Simulation summary

Calculations on Hf1 Ni5 [Cmmm, #65] with HSE (remark: without LO-TO splitting) yield a highest phonon wavenumber at q = 0 (without LO–TO splitting) of 259 cm-1.
With GGA-PBEsol, we obtain for L10 FePt (+3% uniaxial strain along [100]) (remark: without LO-TO splitting) a highest phonon wavenumber at q = 0 (without LO–TO splitting) of 236 cm-1.
Calculations on Cs2ZrBr5I [I4mm] with r²SCAN (remark: without LO-TO splitting) yield a highest phonon wavenumber at q = 0 (without LO–TO splitting) of 224 cm-1.
Calculations on omega-Ta [P6/mmm] with GGA-PBEsol (remark: without LO-TO splitting) yield a highest phonon wavenumber at q = 0 (without LO–TO splitting) of 152 cm-1.
Calculations on Ge1 Sb1 Te3 [R3m, #160] with rVV10 (remark: without LO-TO splitting) yield a highest phonon wavenumber at q = 0 (without LO–TO splitting) of 171 cm-1.
With PET-OMAD-S (machine-learned potential), we obtain for cotunnite-type CaF2 (remark: without LO-TO splitting) a highest phonon wavenumber at q = 0 (without LO–TO splitting) of 412 cm-1. Experiment gives CaF2 (fluorite, Fm-3m) a highest zone-centre phonon of 320 cm⁻¹ (Raman spectroscopy).
Calculations on Al5AsSb4 [R3m] (at 1.5 GPa) with PET-MAD-S 1.6 (machine-learned potential) (remark: without LO-TO splitting) yield a highest phonon wavenumber at q = 0 (without LO–TO splitting) of 363 cm-1.
Calculations on ordered GaTe0.5S0.5 [R3m, #160] with PET-MAD-S 1.6 (machine-learned potential) (remark: doubtful: it relaxed to a cell whose proportions differ from the given one's by over 8%; without LO-TO splitting) yield a highest phonon wavenumber at q = 0 (without LO–TO splitting) of 236 cm-1.
Calculations on ordered GeZr0.5Ti0.5O4 [Imm2, #44] with GGA-PBEsol (remark: without LO-TO splitting) yield a highest phonon wavenumber at q = 0 (without LO–TO splitting) of 816 cm-1.
With HSE, we obtain for MgMoTeO6 [P312] (remark: without LO-TO splitting) a highest phonon wavenumber at q = 0 (without LO–TO splitting) of 739 cm-1.
Calculations on MoSi2-type Au2Al [I4/mmm, #139] (+1% biaxial strain in the (001) plane) with PBEsol+SOC (remark: without LO-TO splitting) yield a highest phonon wavenumber at q = 0 (without LO–TO splitting) of 196 cm-1.
With HSEsol, we obtain for B33 NiTi [Cmcm] (-1.5% biaxial strain in the (001) plane) (remark: without LO-TO splitting) a highest phonon wavenumber at q = 0 (without LO–TO splitting) of 278 cm-1.
With r²SCAN, we obtain for Ca3 Ge1 O5 [P-43m, #215] (on the lattice of Sr3GeO5) (remark: without LO-TO splitting) a highest phonon wavenumber at q = 0 (without LO–TO splitting) of 707 cm-1.
Calculations on Au1 H1 Rb2 [R-3m, #166] with GGA-PBEsol (remark: without LO-TO splitting) yield a highest phonon wavenumber at q = 0 (without LO–TO splitting) of 519 cm-1.
With GGA-PBEsol, we obtain for ordered Ca4Sn0.5Ge0.5P [I4/mmm, #139] (at 1 GPa) (remark: without LO-TO splitting) a highest phonon wavenumber at q = 0 (without LO–TO splitting) of 228 cm-1.
With GGA-PBEsol, we obtain for CdMg2ZnSeTe3 [Amm2] (remark: without LO-TO splitting) a highest phonon wavenumber at q = 0 (without LO–TO splitting) of 278 cm-1.